Computed values

compound  space group  system  method  remark  result  experimental value
orthorhombic Ga₃Au  Amm2  +3% [010]/[100] shear strain  MACE-MPA-0 (machine-learned potential)  -  energy relative to the unstrained cell 0.363 meV/atom; shear stress 0.203 GPa  -
monoclinic LiPSe₂  Cc  constrained to the LiAsSe₂ lattice  LDA  -  calculated band gap 0.98 eV  -
tetragonal InCu₃PdV₃  P4mm  -  PET-MAD-S 1.6 (machine-learned potential)  -  volume 13.8 Å³/atom  -
HfN  F-43m  -  PBE  without LO-TO splitting  highest zone-center phonon 480 cm-1  -
cubic perovskite barium stannate  -  initial symmetry R3m  rigid-ion Morse (force field)  -  volume 14.0 Å³/atom  volume 13.87 Å³/atom (diffraction)
monoclinic FeRuBi₂O₆  C2/m  at 3 GPa  HSE03  -  magnetic moment 0.60 μB/atom  -
hcp silver  -  relaxed from hcp  SCC-DFTB (tight binding)  -  bulk modulus 107 GPa  Ag (fcc, Fm-3m): bulk modulus 100 GPa
monoclinic GaMn₃  P2₁/m  under biaxial strain of +0.5% in the (010) plane  PBE  -  volume 12.5 Å³/atom  -